C2HgN2S2 (space group C2/m), at 1 GPa by HSE06+D3 → lattice constant a 10.79 Å, lattice constant b 3.939 Å, lattice constant c 6.323 Å, density 3.922 g/cm³, mean distance to the nearest neighbour 1.481 Å, shortest distance from Hg to its first shell of neighbours 2.419 Å [observed: C2HgN2S2 (C2/m): a = 10.878, b = 4.042, c = 6.435 Å (single crystal, single-crystal diffraction, on the paper's own axes); C2HgN2S2 (C2/m) at ambient pressure: density = 3.71 g/cm³]
rhombohedral In2LaRbCl6 (space group R3) by DFT (PBEsol) → static dielectric constant 12.1